Within HSE06, a neutral Se vacancy defect (Vac_Se) (site 2 of 2) in ScSe2Y in R3m (28 atoms per supercell) is found to have a density of states within about 0.4 eV of the Fermi energy of 0.334 states/eV per atom.

Within r2SCAN0, neutral O in an interstitial position (O_i) in Hf3S6Se4Zr2 in P3m1 (45 atoms per supercell) is found to have a calculated largest E_g near the Fermi energy of 1.679 eV and a calculated energy gap between occupied and unoccupied states of 1.679 eV.

Within r2SCAN, an Al-on-Pb substitution (Al_Pb) (site 3 of 3) in xilingolite (Bi2Pb3S6) (16.7% Al doping) is found to have a unit-cell parameter a of 14.02 angstrom, a unit cell dimension b of 3.925 angstrom, a c-axis lattice parameter of 20.51 angstrom, a mean distance between the dopant and its 6 nearest neighbours of 2.506 angstrom and a relative change in volume per atom of -4.124 %.

Within r2SCAN, GaOSc3 (110) in Cmcm (9.5 Å thick film) is found to have a surface energy of 1.46 J m⁻².

AuInN2Sr2 in P4mm was studied in SCAN, where its density of states within about 0.4 eV of the Fermi energy equals 0.685 states/eV per atom.

Within PET-OMat-S (machine-learned potential), AlB2-type B2Hf in P6/mmm is found to have a volume per atom of 10.0 Å3/atom. In the lab, it shows a volume of 9.90 Å³/atom (diffraction).

Ag2Al9Ti in P4/mmm was studied in r2SCAN+D3(BJ), where its density of states within about 0.4 eV of the Fermi energy equals 0.393 states/eV per atom.

N substituting for C (next to 4 Ta and 2 W) in Ta5WC6 in C2/m (1 in 18) was studied in r2SCAN+SOC, where its density of states within about 0.4 eV of the Fermi energy equals 0.323 states/eV per atom.

PtRhW in Imm2 was studied in vdW-DF3-opt1, where its density of states within about 0.2 eV of the Fermi energy equals 0.593 states/eV per atom and its ⟨v_F⟩ equals 5.753 10⁵ m/s.

Within HSE06, a neutral Pd vacancy defect (Vac_Pd) in GaPdSrZn in R3m (32 atoms per supercell) is found to have a density of states within about 0.4 eV of the Fermi energy of 0.396 states/eV per atom.

A Pt-on-Ni substitution (Pt_Ni) in Cr3Ni in Pm-3n (sublattice concentration 1/8) was studied in r2SCAN+rVV10, where its density of states within about 0.4 eV of the Fermi energy equals 1.309 states/eV per atom.

A Mg-on-Zn substitution (Mg_Zn) (site 3 of 3) in modified spinel O4SiZn2 (sublattice concentration 1/8) was studied in HSE06, where its ΔE_sub equals -2.90 eV.

A Sn-on-Mg substitution (Sn_Mg) (site 1 of 2) in Mg3Pt12W in P4/mmm (sublattice concentration 1/6) was studied in N12, where its density of states within about 0.4 eV of the Fermi energy equals 0.656 states/eV per atom.

Within r2SCAN, S substituting for I in Na4BrI3 in Pm-3m (1 in 12) is found to have a unit-cell parameter a of 6.303 angstrom, a mean distance between the dopant and its 6 nearest neighbours of 3.028 angstrom and a relative change in volume per atom of -1.724 %.

Within r2SCAN, AlCu3Pt in R3m is found to have a density of states within about 0.4 eV of the Fermi energy of 0.376 states/eV per atom.

Within vdW-DF2, a Li-on-Ag substitution (Li_Ag) in AgLa2NiZn in P2_1/m (12.5% Li doping) is found to have a density of states within about 0.4 eV of the Fermi energy of 0.831 states/eV per atom.

Within r2SCAN+SOC, a neutral Se vacancy defect (Vac_Se) (next to 3 Cd and 1 Pb) in Cd3PbSe3Te in Pmm2 (32-atom supercell, elemental reference states) (remark: doubtful: it includes the strain energy of another functional's geometry) is found to have an energy of formation of 2.67 eV.

A neutral Ca vacancy defect (Vac_Ca) in Ag3Ca2Sc in P4/mmm (24 atoms per supercell) was studied in PBEsol, where its density of states within about 0.4 eV of the Fermi energy equals 0.727 states/eV per atom.

Within optPBE-vdW, Co3Ru (11-20) in P-6m2 (5.1 Å thick film) is found to have an electron work function of 4.73 eV.

A Pb-on-Ag substitution (Pb_Ag) in AgCaCuY in F-43m (sublattice concentration 1/8) was studied in r2SCAN, where its unit-cell parameter a equals 7.162 angstrom, its mean distance between the dopant and its 8 nearest neighbours equals 3.169 angstrom and its relative change in volume per atom equals 1.456 %.

Within HSE06, a neutral La vacancy defect (Vac_La) in La6O12U in R-3 (38-atom supercell, elemental reference states) (remark: doubtful: it includes the strain energy of another functional's geometry) is found to have an energy of formation of 14.58 eV.

A neutral S vacancy defect (Vac_S) in F2MnO6S2 in P-3 (33 atoms per supercell) was studied in DD-r2SCANH (remark: doubtful), where its calculated largest E_g near the Fermi energy equals 5.764 eV, its calculated energy gap between occupied and unoccupied states equals 5.764 eV, its total spin moment per cell equals 9 μ_B and its maximum local spin moment equals 3.956 μ_B.

Cr3FeMo2 in R-3m was studied in r2SCAN, where its volume per atom equals 12.6 Å3/atom.

Fe3Ge in Pm-3m was studied in MACE-MPA-0 (machine-learned potential), where its formation energy equals -0.08 eV/atom.

inverse Heusler CoGeMn2 (110) in F-43m (4.0 Å thick film) was studied in vdW-DF-cx, where its electron work function equals 4.12 eV.

A (100) film of Au3Ag8 (about 9 Å thick ({510} on the underlying cubic axes)) was studied in PBEsol, where its electron work function equals 4.40 eV.

Within PBEsol+SOC, a film with its surfaces parallel to the (0001) planes of Al (about 14 Å thick, with silver in place of the outermost aluminum) is found to have an electron work function of 4.66 eV.

Al3GaP2Sb2 (010) in Cm (6.2 Å thick film) was studied in HISS, where its IP equals 5.88 eV.

Within HSE06, a Na-on-Mg substitution (Na_Mg) (site 1 of 2) in CsH3Mg in R-3m (8.33% Na doping) is found to have a maximum local spin moment of 0.053 μ_B.

The (11-20) surface of Hf2PtNiSi2 in R3m (6.3 Å film) was studied in HSE12s (remark: doubtful: the run may have ended in a false, metastable or unconverged electronic or spin state), where its electron work function equals 4.16 eV.

Within BEEF-vdW, AsHSr (110) in P2_1/m (12.6 Å thick film) is found to have an EA of 2.96 eV.

Within PBEsol+DMFT, a film with its surfaces parallel to the (10-11) planes of In2Ti3 (~8 Å slab cut parallel to the {411} planes of the cubic parent structure) is found to have a largest local d moment surviving at long times in the paramagnet of 0.603 μ_B, a largest instantaneous d-shell magnetic moment of 1.758 μ_B and a mass enhancement m*/m of 1.454.